Calculated properties

## Bi$_3$Sb$_3$Se$_2$Te$_7$ (space group P3m1), Br substitutional on Te ($\mathrm{Br_{Te}}$) (site 7 of 7), 1 of 21 replaced
HSE06+D3(BJ) results
theoretical largest spacing between adjacent energy levels near the Fermi level: 0.660 eV
theoretical gap between the highest occupied and lowest unoccupied levels: 0.000 eV

## In3GaAl3P7 (space group Cm), neutral In vacancy (site 1 of 3), 42-atom cell
r2SCANh results
remark: doubtful: a hybrid seldom loses a moment, so this one has probably kept a false state from its start
theoretical largest spacing between adjacent energy levels near the Fermi level: 0.766 eV
theoretical gap between the highest occupied and lowest unoccupied levels: 0.000 eV
net spin magnetic moment per cell: 0.000 μB
largest single-site spin moment (m$_{max}$): 0.469 μB

## chalcopyrite AgAlTe$_2$, P substitutional on Al ($\mathrm{P_{Al}}$), 1 of 8 replaced
HSE06 results
theoretical largest spacing between adjacent energy levels near the Fermi level: 1.326 eV
theoretical gap between the highest occupied and lowest unoccupied levels: 1.326 eV
observed: undoped AgAlTe2 (I-42d): band gap = 2.27 eV (300 K, room-temperature measurement quoted from Tell et al.)

## AgC$_4$N$_3$ (space group Ima2), B substitutional on N ($\mathrm{B_{N}}$) (site 2 of 2), 5.56% B doping
DD-RSH-CAM results
remark: doubtful
theoretical largest spacing between adjacent energy levels near the Fermi level: 3.386 eV

## MgInAlO$_4$ (space group Cm), neutral vacancy on the O sublattice ($\mathrm{V_{O}}$) (next to 1 Al, 1 In and 2 Mg), 28-site supercell
PBEsol results
theoretical largest spacing between adjacent energy levels near the Fermi level: 1.548 eV
theoretical gap between the highest occupied and lowest unoccupied levels: 1.548 eV

## Ge (space group P4$_3$2$_1$2)
LDA results
theoretical largest spacing between adjacent energy levels near the Fermi level: 0.443 eV
theoretical gap between the highest occupied and lowest unoccupied levels: 0.443 eV

## KGeH$_3$ (space group Pmn2$_1$), neutral vacancy on the H sublattice ($\mathrm{V_{H}}$) (site 2 of 2), 40-site supercell
HSE06 results
remark: doubtful
theoretical largest spacing between adjacent energy levels near the Fermi level: 1.764 eV

## Na$_2$PtSe$_2$ (space group Cmc2$_1$), Pb substitutional on Na ($\mathrm{Pb_{Na}}$) (8-fold site), 1 of 12 replaced
HSE06 results
theoretical largest spacing between adjacent energy levels near the Fermi level: 1.690 eV
theoretical gap between the highest occupied and lowest unoccupied levels: 0.000 eV

## antifluorite Mg$_2$C, Ge substitutional on Mg ($\mathrm{Ge_{Mg}}$), 1 of 32 replaced
r2SCAN results
remark: doubtful: the moment doesn't fit the electron count, so bands are partly filled on this k-mesh
theoretical largest spacing between adjacent energy levels near the Fermi level: 0.904 eV
theoretical gap between the highest occupied and lowest unoccupied levels: 0.000 eV

## BeAg₂I₄ (space group I-42m)
mTASK results
theoretical largest spacing between adjacent energy levels near the Fermi level: 4.208 eV
theoretical gap between the highest occupied and lowest unoccupied levels: 4.208 eV

## Hf$_2$ZrS$_4$Se$_2$, neutral vacancy on the S sublattice ($\mathrm{V_{S}}$) (site 3 of 4) in a sheet, 27-site supercell
HSE06 results
theoretical largest spacing between adjacent energy levels near the Fermi level: 1.453 eV
largest single-site spin moment (m$_{max}$): 0.222 μB

## Ca$_2$BeN$_2$ (space group I4/mmm), O substitutional on N ($\mathrm{O_{N}}$), 1 of 10 replaced
r2SCAN results
theoretical largest spacing between adjacent energy levels near the Fermi level: 1.306 eV
theoretical gap between the highest occupied and lowest unoccupied levels: 0.000 eV

## Cs$_2$PbCl$_2$At$_2$ (space group I4/mmm), neutral vacancy on the Cl sublattice ($\mathrm{V_{Cl}}$), 35-site supercell
r2SCAN+rVV10 results
theoretical largest spacing between adjacent energy levels near the Fermi level: 1.318 eV
theoretical gap between the highest occupied and lowest unoccupied levels: 0.695 eV

## stishovite (SiO$_2$) (space group P4$_2$/mnm)
DD-r2SCANH results
theoretical largest spacing between adjacent energy levels near the Fermi level: 9.670 eV
theoretical gap between the highest occupied and lowest unoccupied levels: 9.670 eV
observed: optical gap = 8.75 eV (single crystal, 290 K, optical absorption threshold)

## Cd$_3$Hg$_3$S$_2$Te$_4$ (space group Pm), Se substitutional on Te ($\mathrm{Se_{Te}}$) (site 2 of 4), 1 of 8 replaced
HSE06 results
theoretical largest spacing between adjacent energy levels near the Fermi level: 0.334 eV
theoretical gap between the highest occupied and lowest unoccupied levels: 0.334 eV

## ordered CdS$_{0.875}$Se$_{0.125}$ (space group Pmm2), neutral vacancy on the Cd sublattice ($\mathrm{V_{Cd}}$) (site 5 of 6), 32-site supercell
r2SCAN+D3(BJ)-ATM results
theoretical largest spacing between adjacent energy levels near the Fermi level: 1.495 eV
theoretical gap between the highest occupied and lowest unoccupied levels: 0.000 eV

## ReTe2, neutral Te vacancy (site 2 of 4) in a sheet, 36-atom cell
HSE06 results
theoretical largest spacing between adjacent energy levels near the Fermi level: 0.825 eV
theoretical gap between the highest occupied and lowest unoccupied levels: 0.825 eV

## Ba2LaFeO6 (space group Fm-3m), Rb substituting for Ba, 1 in 8
HSE06 results
remark: not the ground state
theoretical largest spacing between adjacent energy levels near the Fermi level: 1.809 eV
theoretical gap between the highest occupied and lowest unoccupied levels: 0.000 eV
net spin magnetic moment per cell: 13 μB
largest single-site spin moment (m$_{max}$): 2.852 μB

## ordered In$_{0.125}$Ga$_{0.125}$Al$_{0.75}$N (space group P3m1), Si substitutional on Al ($\mathrm{Si_{Al}}$) (site 5 of 6), 4.17% Si doping
r2SCAN results
theoretical largest spacing between adjacent energy levels near the Fermi level: 1.148 eV
theoretical gap between the highest occupied and lowest unoccupied levels: 0.000 eV

## PdTe$_2$O$_5$ (space group C2/c), Se substitutional on Te ($\mathrm{Se_{Te}}$), 1 of 8 replaced
GW (G0W0@r2SCAN) results
theoretical largest spacing between adjacent energy levels near the Fermi level: 2.416 eV
theoretical gap between the highest occupied and lowest unoccupied levels: 2.416 eV

## ordered In$_{0.2}$Ga$_{0.8}$As$_{0.8}$Sb$_{0.2}$ (space group Cm), neutral vacancy on the Ga sublattice ($\mathrm{V_{Ga}}$) (site 3 of 4), 30-site supercell
r2SCAN results
theoretical largest spacing between adjacent energy levels near the Fermi level: 0.492 eV
theoretical gap between the highest occupied and lowest unoccupied levels: 0.000 eV

## akimotoite (MgSiO3) (space group R-3)
r2SCANh results
theoretical largest spacing between adjacent energy levels near the Fermi level: 8.027 eV
theoretical gap between the highest occupied and lowest unoccupied levels: 8.027 eV
observed: MgSiO3 (enstatite, Pbca): band gap = 8.8 eV (300 K, normal-incidence specular reflectance)

## Cu$_2$ZnGeTe$_4$ (space group I-4), Co substitutional on Zn ($\mathrm{Co_{Zn}}$), 1 of 4 replaced
HSE06 results
theoretical largest spacing between adjacent energy levels near the Fermi level: 0.506 eV
theoretical gap between the highest occupied and lowest unoccupied levels: 0.506 eV
net spin magnetic moment per cell: 3 μB
largest single-site spin moment (m$_{max}$): 2.437 μB

## hexagonal YInO$_3$ (space group P6$_3$cm), Gd substitutional on Y ($\mathrm{Gd_{Y}}$) (site 2 of 2), 1 of 6 replaced
DSH results
theoretical largest spacing between adjacent energy levels near the Fermi level: 4.700 eV
theoretical gap between the highest occupied and lowest unoccupied levels: 4.700 eV
net spin magnetic moment per cell: 7 μB
largest single-site spin moment (m$_{max}$): 6.921 μB
observed: undoped YInO3 (P63cm): band gap = 3.8 eV (powder, diffuse reflectance edge)

## Mg$_2$AgF$_5$ (space group Cmcm), Cl substitutional on F ($\mathrm{Cl_{F}}$) (site 3 of 3), 1 of 30 replaced
LC-ωPBE results
theoretical largest spacing between adjacent energy levels near the Fermi level: 9.718 eV
theoretical gap between the highest occupied and lowest unoccupied levels: 9.718 eV

## ordered ZnSe$_{0.75}$Te$_{0.25}$ (space group Pmm2), Bi substitutional on Te ($\mathrm{Bi_{Te}}$), 1 of 4 replaced
r2SCAN+D3(BJ) results
remark: doubtful: the moment doesn't fit the electron count, so bands are partly filled on this k-mesh
theoretical largest spacing between adjacent energy levels near the Fermi level: 0.779 eV
theoretical gap between the highest occupied and lowest unoccupied levels: 0.000 eV

## Li2SnGeS4 (space group Cm), Si substituting for Ge, 1 in 4
HSE06 results
theoretical largest spacing between adjacent energy levels near the Fermi level: 2.715 eV
theoretical gap between the highest occupied and lowest unoccupied levels: 2.715 eV

## Ga2Te5 (space group I4/m), Pt substituting for Ga, 1 in 8
HSE06 results
theoretical largest spacing between adjacent energy levels near the Fermi level: 0.615 eV
theoretical gap between the highest occupied and lowest unoccupied levels: 0.000 eV
observed: Ga2Te5 (I4/m): smallest direct gap = 1.36 eV (film, optical absorption corrected for scattering)

## Hf$_3$S$_2$SeTe$_3$, atomically thin sheet
HSE12 results
theoretical largest spacing between adjacent energy levels near the Fermi level: 0.761 eV
theoretical gap between the highest occupied and lowest unoccupied levels: 0.761 eV

## InAl$_2$P$_2$As (space group Cm), neutral vacancy on the P sublattice ($\mathrm{V_{P}}$) (next to 2 Al and 2 In), 36-site supercell
HSE06 results
theoretical largest spacing between adjacent energy levels near the Fermi level: 1.592 eV
theoretical gap between the highest occupied and lowest unoccupied levels: 0.000 eV

## BaSi2-type BaGe$_2$
r2SCAN+D3(BJ) results
theoretical largest spacing between adjacent energy levels near the Fermi level: 0.760 eV
theoretical gap between the highest occupied and lowest unoccupied levels: 0.760 eV
observed: band gap = 1.0 eV (orthorhombic)

## Cd$_3$O$_2$S (space group Cc)
DD-r2SCANH results
theoretical largest spacing between adjacent energy levels near the Fermi level: 1.419 eV
theoretical gap between the highest occupied and lowest unoccupied levels: 1.419 eV